Formula, Symmetry, Method, Shear elastic modulus [GPa], E [GPa], lab value
Li₈Ti₄O₁₁, "P1, #1", r2SCAN, 69, 169, -
manganese gallium nitride, "Pm3̄m, #221", r2SCAN, 68, 170, -
Ca₂ZnN, "Cmcm, #63", PBEsol, 17, 45, -
zinc-blende manganese monotelluride, -, r2SCAN+rVV10, 12, 32, "MnTe (F-43m): Young's modulus 34 GPa (film, nanoindentation on the)"
Mn₂Fe₃W(PO₄)₆, "R3, #146", r2SCAN+U, 56, 148, -
Ba₂HfTiO₆, "P4mm, #99", r2SCAN, 101, 249, -
AgIn₃As₂Se₂, "P4̄m2, #115", r2SCAN+rVV10, 19, 50, -
Ba₃In₂O₅F₂, "I4/mmm, #139", r2SCAN, 39, 103, -
Ba₃Nb₄O₁₂, "Im3̄m, #229", r2SCAN, 115, 287, -
palladium monoselenide, "P4₂/m, #84", r2SCAN, 25, 69, -
SrFe₂Ge₂, "C2/m, #12", r2SCAN, 48, 116, -
Cd₂ZnSe₃, "Imm2, #44", r2SCAN+rVV10, 18, 50, -
In2V2O7, Fd-3m, r2SCAN+U, 66, 179, -
Li2Fe5Si5O16, P1, r2SCAN+U, 23, 62, -
BaY₂Si₂O₇F₂, "P1̄, #2", r2SCAN, 54, 135, -
Ba₂S₃, "I4₁md, #109", r2SCAN, 16, 41, -
Zr₅TcZn₄, "P4/mmm, #123", r2SCAN, 60, 154, -
TiRe₂, "I4/mmm, #139", r2SCAN, 142, 367, -
ZnIn₂SnSb₄, "I4̄2m, #121", r2SCAN+rVV10, 24.4, 63, -
Ti₄PdCu, "Cmmm, #65", r2SCAN, 53, 141, -
bismuth nickel manganese oxide, "P2₁/c, #14", r2SCAN, 67, 176, -
monoclinic iron(III) arsenate, -, r2SCAN, 40, 104, -
Ca₅La₃S₈, "R3̄m, #166", r2SCAN, 42, 105, -
Sc₂SnN, "P6₃/mmc, #194", r2SCAN+rVV10, 84, 204, -